[r2SCAN+D4] Yb4Sb2O (space group I4/mmm, no. 139), on the lattice of Yb4As2O (remark: 4f levels left out): orientationally averaged effective hole mass (harmonic average) = 0.272 m₀, median of the optical transition energies = 3.889 eV
[HSE06] Sc2Co3Si (scandium cobalt silicide) (space group P63/mmc, no. 194): density of states within about 0.4 eV of the Fermi energy = 0.402 states/eV per atom
[OFR2] intermetallic HfIrNi (space group Cmcm, no. 63): ΔHf = -0.71 eV/atom
[HISS] Ca3CoO (calcium cobalt oxide) (space group Pm-3m, no. 221), spins 120° spiral: magnetic moment = 0.00 μ_B/atom
[PBEsol] CoNiV4Se8 (cobalt nickel vanadium selenide) (space group P-1, no. 2): volume = 16.2 Å³ per atom
[PET-OMat-S (machine-learned potential)] intermetallic Pd4Ni (space group I4/mmm, no. 139): volume = 14.5 Å³ per atom
[r2SCAN] Cs3RbRhO4 (cesium rubidium rhodium oxide) (space group Cm, no. 8): volume = 23.8 Å³ per atom
[r2SCAN] NaLi2AcP2 (sodium lithium actinium phosphide) (space group P-3m1, no. 164), +1.6% uniaxial strain along [0001] (remark: doubtful: the cell may not be fully relaxed): strain energy Es = 1.076 meV per atom, longitudinal stress in uniaxial tension (+) or compression (−) = 1.455 GPa
[BLYP] delta′-NbN: volume = 11.1 Å³ per atom [measured: volume 10.55 Å³/atom (diffraction)]
[PBEsol] Pd6In2SnSb (palladium indium tin antimonide) (space group P-6m2, no. 187), on the lattice of Ni6In2SnSb: density of states within about 0.2 eV of the Fermi energy = 0.350 states/eV per atom
[SevenNet-0 (machine-learned potential)] intermetallic LaPtIn4Ga2 (space group P4/mmm, no. 123): ΔHf = -0.47 eV/atom
[PBEsol] intermetallic Ta8Co3NiAl12 (space group R-3m, no. 166), at 5 GPa: volume = 14.1 Å³ per atom
[LDA] NiCo5Ge3 (space group P63/mcm): density of states within about 0.4 eV of the Fermi energy = 1.082 states/eV per atom, spin polarisation in the vicinity of the Fermi level = -10.06 %, largest atomic spin magnetic moment = 0.270 μB
[PBEsol] LuAu3As2 (lutetium gold arsenide) (space group C2/m, no. 12), at 7.5 GPa: maximum distance from Lu to its first-shell neighbors = 3.469 Å, change in cell volume = -7.024 %
[rSCAN] PbAs2O6 (space group P-31m, no. 162) (remark: doubtful: it includes the strain energy of another functional's geometry): ΔHf = -1.46 eV/atom
[PBEsol+U+SOC] intermetallic CaMg2Ag4 (space group I4/mmm, no. 139), on the lattice of BaMg2Ag4 (remark: doubtful): density of states within about 0.2 eV of the Fermi energy = 0.355 states/eV per atom